{"compound": "wurtzite CdSe", "method": "LDA", "remark": "without LO-TO splitting", "top zone-centre optical mode [cm^-1]": 192}
{"compound": "trigonal HfWCN", "space_group": "P3m1", "method": "rev-vdW-DF2", "volume per atom [Å³/atom]": 10.9}
{"compound": "orthorhombic WRe2", "space_group": "Fmmm", "method": "PBEsol", "volume per atom [Å³/atom]": 15.0}
{"compound": "cubic Sr2HfSnO6", "space_group": "Fm-3m", "method": "PBE", "computed band gap E_g [eV]": 3.76}
{"compound": "trigonal V5NbC3N3", "space_group": "P3m1", "method": "MACE-MPA-0 (machine-learned potential)", "lowest zone-center optical phonon frequency (negative if imaginary) [cm^-1]": 72.27}
{"compound": "monoclinic Pb4SnS2Te3", "space_group": "C2/m", "method": "LDA", "remark": "without LO-TO splitting", "top zone-centre optical mode [cm^-1]": 191}
{"compound": "MgZn5O6", "space_group": "Cm", "method": "rigid-ion Morse (force field)", "lowest zone-center optical phonon frequency (negative if imaginary) [cm^-1]": 80.82}
{"compound": "trigonal Cs2PdC2", "space_group": "P-3m1", "method": "LDA", "lowest zone-center optical phonon frequency (negative if imaginary) [cm^-1]": 27.04, "⟨ε_∞⟩": 5.554, "n_∞ (orientational average)": 2.357}
{"compound": "monoclinic TiV2NbO8", "space_group": "Pm", "system": "-3% axial strain in the [001] direction", "method": "PET-OMat-S (machine-learned potential)", "remark": "doubtful: it relaxed to a cell whose proportions differ from the given one's by over 8%", "volume per atom [Å³/atom]": 17.8}
{"compound": "SnF4", "space_group": "I4/mmm", "system": "+1.6% biaxial strain in the (001) plane, other dimensions held", "method": "PBEsol", "computed band gap E_g [eV]": 3.21}
{"compound": "trigonal CdZnSSe", "space_group": "P3m1", "system": "-2.4% axial strain in the [0001] direction", "method": "Stillinger-Weber (force field)", "remark": "without LO-TO splitting", "top zone-centre optical mode [cm^-1]": 427}
{"compound": "cubic TlAlO2", "space_group": "Fd-3m", "experiment": "TlAlO2 (R-3m): volume 14.90 Å³/atom (diffraction)", "method": "r²SCAN", "volume per atom [Å³/atom]": 16.1}
{"compound": "tetragonal SiZrCN", "space_group": "P4/mmm", "method": "PET-OMAD-S (machine-learned potential)", "heat of formation [eV per atom]": -0.46}
{"compound": "orthorhombic TlIn3SbBi3", "space_group": "Amm2", "system": "-1.5% biaxial strain parallel to (001)", "method": "PBE", "longest Sb bond length in the first coordination shell [angstrom]": 3.999, "strain along the (001) plane normal [%]": 2.054}
{"compound": "NbMoN2", "space_group": "P-6m2", "method": "PET-OMAD-S (machine-learned potential)", "lowest zone-center optical phonon frequency (negative if imaginary) [cm^-1]": 128.7}
{"compound": "rhombohedral Tl3AsO3", "space_group": "R3m", "method": "SevenNet-l3i5 (machine-learned potential)", "remark": "doubtful: the cell is unstable against strain in DFT", "incompressibility [GPa]": 14}
{"compound": "tetragonal MgScSe2I", "space_group": "I-4m2", "method": "PBEsol", "heat of formation [eV per atom]": -1.22}
{"compound": "orthorhombic ordered NiGe0.5Si0.5", "space_group": "Pmc2_1", "system": "-1.2% biaxial strain parallel to (001)", "method": "rev-vdW-DF2", "volume per atom [Å³/atom]": 12.9}
{"compound": "rhombohedral CsLaS2", "space_group": "R-3m", "system": "+3% biaxial strain parallel to (0001)", "method": "PBEsol", "lowest zone-center optical phonon frequency (negative if imaginary) [cm^-1]": 53.62}
{"compound": "Hf3Ni2Si3", "space_group": "Cmcm", "system": "+1.2% biaxial strain in the (100) plane", "experiment": "Hf3Ni2Si3 (Cmcm): a = 3.831, b = 9.862, c = 13.003 Å (diffraction, on the paper's own axes); unstrained Hf3Ni2Si3 (orthorhombic, Cmcm): density 9.97 g/cm³ (X-ray density, X-ray diffraction)", "method": "PBEsol", "unit-cell parameter a [angstrom]": 3.773, "b [angstrom]": 9.850, "lattice constant c [angstrom]": 12.96, "mass per unit volume [g/cm3]": 10.16, "mean nearest-neighbour distance [angstrom]": 2.441, "shortest Hf nearest-neighbour distance [angstrom]": 2.692}
{"compound": "orthorhombic W5Mo", "space_group": "Cmmm", "system": "uniaxial [100] strain of -3%, laterally clamped", "method": "PBE", "ΔE vs. the undeformed cell [meV atom⁻¹]": 23.94, "uniaxial stress (tension positive) [GPa]": -16.51}
{"compound": "Mo", "space_group": "Im-3m", "experiment": "shear modulus 125 GPa (polycrystal, 293 K), Young's modulus 324 GPa (bcc), C11 460 GPa (single crystal, 293 K, ultrasonic), C12 176 GPa (bcc, single crystal, 298 K)", "method": "PBE", "Fermi-level density of states [states/eV per atom]": 0.603, "mean Fermi speed [10⁵ m/s]": 7.951, "G_VRH [GPa]": 120.2, "modulus of elasticity (Hill average) [GPa]": 312.4, "second-order elastic constant C11 [GPa]": 462.5, "second-order elastic constant C12 [GPa]": 157.7}
{"compound": "Cs2TaNbO6", "space_group": "Pmm2", "system": "-1.2% biaxial strain in the (001) plane", "method": "PBE", "ΔE vs. the undeformed cell [meV atom⁻¹]": 3.256, "mean in-plane stress σ_∥ (positive = tensile) [GPa]": -2.218}
{"compound": "BaMg2Bi2", "space_group": "P-3m1", "method": "PBE0", "computed minimum direct band gap [eV]": 1.643}